Computed values

- Er2CoO4 (space group Cmce): r²SCAN (remark: 4f levels left out) theoretical band gap on the k-point mesh, which may exceed the true gap (0 if below 0.1 eV) 1.14 eV
- Na4Mg2CS2 (space group P4/mmm): GGA-PBE DOS within ~0.2 eV of EF 0.396 states/eV per atom, c11 71.99 GPa, c12 27.37 GPa, c13 12.78 GPa, c33 39.54 GPa, c44 15.38 GPa
- Si2GeO6 (space group C222), +1% (100) biaxial strain: GGA-PBEsol E(ε) − E(0) 1.439 meV/atom, ⟨σ∥⟩ (tension positive) 1.650 GPa
- Zr5Al2C3 (space group R-3m): GGA-PBE enthalpy of formation -0.8 eV/atom
- NbZrN2 (space group P-6m2): PET-OMAD-S (machine-learned potential) softest optical mode frequency at q = 0 (negative if unstable) 160.3 cm-1
- α-molybdenum monoboride, -0.8% (001) biaxial strain: LDA out-of-plane strain ε⊥ for the (001) orientation 0.559 %
- Ti2ZrMoC4 (space group C2/m), +2.25% (001) biaxial strain: GGA-PBEsol cell volume per atom 11 Å^3/atom
- ordered MgS0.4Se0.4Te0.2 (space group I-4m2): GGA-PBE enthalpy of formation -1.2 eV/atom
- Au2Ni3Sn2 (space group Cm): PET-OMat-S (machine-learned potential) cell volume per atom 17 Å^3/atom
- SnS (space group P63/mmc): LDA polycrystalline longitudinal elastic wave velocity vl 4.100 km/s, vt (polycrystal) 2.132 km/s, Debye temperature from elastic constants 247.9 K; vs observed: SnS (Pnma): longitudinal speed of sound 3715 m/s (ultrasonic pulse echo), transverse speed of sound 1701 m/s (ultrasonic pulse echo); SnS (orthorhombic, Pnma): Debye temperature 270 K (80 K)
- HfZr2GeO8 (space group Amm2): GGA-PBEsol effective mass of electrons 0.60 m_0
- iron pyrite (FeS2): BLYP (remark: without LO-TO splitting) highest optical phonon frequency at Γ 392 cm-1; vs observed: highest zone-centre phonon 430 cm⁻¹ (pyrite, cubic, single crystal, 300 K, micro-Raman)
- ordered In0.5Ga0.5S (space group R3m): HSE06@PBE theoretical band gap 1.6 eV
- Cu4CrMn3O8 (space group R-3m): r²SCAN theoretical band gap on the k-point mesh, which may exceed the true gap (0 if below 0.1 eV) 0.00 eV
- indium monoselenide (InSe), two-dimensional (2D) nanosheet: PBE0@PBE ionization potential 6.8 eV
- W3MoO12 (space group Pmm2), +0.8% uniaxial strain along [010]: GGA-PBE cell volume per atom 14 Å^3/atom
- ordered Mg0.5Zn0.5WO4 (space group P2), uniaxial strain ε = -2.4% along [001]: GGA-PBEsol effective mass of electrons 1.47 m_0
- CaSrTi2O6 (space group P4/mmm), at 3 GPa: GGA-PBE theoretical band gap 1.9 eV
- TaMo (space group Pm-3m), +0.5% biaxial strain in the (111) plane: EAM (force field) E(ε) − E(0) 0.958 meV/atom, ⟨σ∥⟩ (tension positive) 1.838 GPa
- β-magnesium arsenide (space group P-3m1): B3LYP theoretical band gap 2.0 eV; vs observed: Mg3As2 (cubic, Ia-3): band gap 2.6 eV
- Ti13Cr8Al9 (space group R3m): GGA-PBE lattice constant a 8.733 Å, lattice parameter c 21.32 Å
- cuprite copper(I) oxide: GGA-PBE bulk modulus B 111 GPa; vs observed: bulk modulus 112 GPa (cuprite, simple cubic, quoted earlier experiment)
- ordered WS1.25Te0.75 (space group P3m1), uniaxial strain ε = +2% along [1-100]: PBE+D3(BJ) average Poisson strain -0.390 %
- B2 AuTi (space group Pm-3m): GGA-PBE DOS within ~0.2 eV of EF 1.210 states/eV per atom, average Fermi velocity 2.720 10⁵ m/s, spin polarization near the Fermi level 25.70 %, largest single-site spin moment (m_max) 0.689 μ_B; vs observed: AuTi (orthorhombic Pmma): ordered moment 0.15 μB (for Ti, neutron diffraction)